DFT results

HfN₃RuV (space group I4mm, No. 107); DFT-LDA; calculated band gap: 0.0 eV
ordered W₀.₅Mo₀.₅S₂ (space group P6̄m2, No. 187); HSE; calculated band gap: 1.5 eV; vs experiment: W0.5Mo0.5S2 (alloy, P63/mmc): band gap 1.4 eV (photoluminescence at ambient conditions)
hexagonal La₂O₃ (space group P3̄m1, No. 164), biaxially strained by +1% in the (0001) plane; GW (G₀W₀@PBE); calculated band gap: 5.0 eV; vs experiment: unstrained La2O3 (P-3m1): band gap 5.5 eV (optical edge)
ordered Sc₀.₅In₀.₅N (space group P4/mmm, No. 123); GW (G₀W₀@PBE); calculated band gap: 0.8 eV
SrZrO3 (space group Imma), -1.6% biaxial strain in the (001) plane; HSE06@PBE; calculated band gap: 5.4 eV
cubic BaZrO3 (space group Pm-3m), +2.4% biaxial strain in the (110) plane; GGA-PBEsol; calculated band gap: 2.8 eV; vs experiment: unstrained BaZrO3 (cubic perovskite, Pm-3m): band gap 5.3 eV
Cu2FeSiTe4 (space group Fmm2), +1.6% biaxial strain in the (001) plane; GGA-PBEsol; calculated band gap: 0.0 eV
Br₂Pd (space group C2/c, No. 15), +3.6% shear deformation between [001] and [010]; GW (G₀W₀@LDA); calculated band gap: 1.5 eV
HfSiC2 (space group P3m1); rSCAN; calculated band gap: 1.4 eV
ordered Mg₀.₅Zn₀.₅S (space group P3m1, No. 156); GGA-PBEsol; calculated band gap: 2.4 eV
MgO₃Ti (space group P4mm, No. 99), in the MgHfO₃ lattice; PBE+U; calculated band gap: 3.0 eV; vs experiment: unstrained MgO3Ti (R-3): band gap 3.7 eV (298 K)
ordered Sn₀.₅Si₀.₅O₂ (space group Cmmm, No. 65), under biaxial strain of +2.4% in the (010) plane, other dimensions fixed; HSEsol; calculated band gap: 3.3 eV
PdPt₂Si₃ (space group P4mm, No. 99); GGA-PBE; calculated band gap: 0.0 eV
In₂N₄ScY (space group Pmm2, No. 25); HSE; calculated band gap: 2.4 eV
Hf₆NiSb₂ (space group P6̄2m, No. 189); GGA-PBE; calculated band gap: 0.0 eV
Au₂Br₃ (space group R3̄c, No. 167); GGA-PBEsol; calculated band gap: 0.0 eV
GaIn₅P₆ (space group Pm, No. 6), -4.5% axial strain in the [010] direction; HSE06@PBE; calculated band gap: 1.3 eV
Co₂PtRuSi₈ (space group Pmmm, No. 47); r2SCAN+rVV10; calculated band gap: 0.0 eV
HfO₈Sn₃ (space group P4̄m2, No. 115), P = 8 GPa; HSE06@PBE; calculated band gap: 2.8 eV
NTiW (space group P3m1, No. 156), in the TiWC lattice; GGA-PBEsol; calculated band gap: 0.0 eV
GeSi₂ (space group P3̄m1, No. 164), biaxially strained by -3.6% in the (0001) plane; r²SCAN; calculated band gap: 0.2 eV
CsF₄LiZn (space group P4/mmm, No. 123), P = 6 GPa; GGA-PBEsol; calculated band gap: 3.9 eV
GeSi7 (space group Pm), +1.2% uniaxial strain along [001]; B3PW91; calculated band gap: 1.3 eV
AlCo₂Ir (space group P4/mmm, No. 123); PW91; calculated band gap: 0.0 eV